DFT results

Crystal  Symmetry  Case  Method  Remark  Result  experiment
InAuPdSn  P3m1  (112̄0) slab, 8.4 Å thick layer  r2SCAN  -  average DOS within approximately ±0.2 eV of the Fermi level 0.485 states/eV per atom  -
HfZrN₂  C2/m  substitutional C impurity at the N site (next to 3 Hf and 3 Zr), 12.5% C doping  r2SCAN  -  lattice parameter a 10.73 Å; lattice constant b 3.228 Å; c-axis lattice parameter 5.610 Å; average nearest-neighbor distance at the 6-coordinate dopant site 2.264 Å; atomic volume change ΔΩ/Ω_0 1.045 %  -
CuPt-ordered InGaP₂  R3m  (112̄0) slab, 8.0 Å thick layer  PBE+D3  doubtful: it includes the strain energy of another functional's geometry  surface formation energy 0.78 J m-2  -
2H-aluminum nitride  -  (112̄0) slab, 4.7 Å thick layer  PBEsol  -  conduction band minimum below the vacuum level 3.39 eV  AlN (P63mc): electron affinity = 1.9 eV
rock-salt magnesium selenide  Fm3̄m  (110) slab, 3.9 Å thick layer  WC  -  calculated band gap E_g 1.79 eV  bulk MgSe (zinc blende, F-43m): band gap = 4.05 eV (300 K)
PbSnSSe  R3m  (112̄0) slab, 8.4 Å thick layer  vdW-DF-cx  doubtful: it includes the strain energy of another functional's geometry  surface formation energy 0.45 J m-2  -
ThWB₄  Cmmm  substitutional Mo impurity at the W site, 1 out of 4  r2SCAN+rVV10  -  average DOS within approximately ±0.4 eV of the Fermi level 0.309 states/eV per atom  -
ThCd₃  P6₃/mmc  -  PBEsol  -  second-order elastic constant C33 128.8 GPa; second-order elastic constant C44 28.43 GPa; ν_VRH 0.384; polycrystalline longitudinal sound velocity 3.252 km s⁻¹; isotropic aggregate V_S 1.410 km s⁻¹; θ_D^el 164.5 K  -
Cu₄Al  R3̄m  (101̄1) slab, 9.2 Å thick layer  PBE  -  surface formation energy 1.20 J m-2  -
MnP-type platinum monogermanide  -  -  PBE  -  V/N 16.8 Å3/atom  volume = 16.14 Å³/atom (diffraction)
O3-sodium cobalt oxide  -  (112̄0) slab, 7.2 Å thick layer  PBEsol  -  electron work function 3.34 eV  -
Ir₃Pt  P6₃/mmc  -  PET-MAD-S 1.6 (machine-learned potential)  -  ΔE_f 0.14 eV per atom  -
Ru₂Co₃AgAl₆  P3̄m1  -  PET-OMat-S (machine-learned potential)  -  ΔE_f -0.49 eV per atom  -
tetragonal SrZrO3  I4/mcm  -  revPBE  -  ΔE_f -3.12 eV per atom  SrZrO3 (Pnma): formation enthalpy = -1767.3 kJ/mol, or -3.6634 eV/atom (298 K)
WSSe  R3m  free-standing 2D crystal, 1-layer  LDA  -  calculated minimum direct band gap 1.798 eV  WSSe (alloy, P63/mmc): optical gap = 1.77 eV (1 layer, micro-photoluminescence peak)
GaAl₂As₃  P3m1  (112̄0) slab, 8.0 Å thick layer  PET-OMat-S (machine-learned potential)  -  surface formation energy 0.66 J m-2  -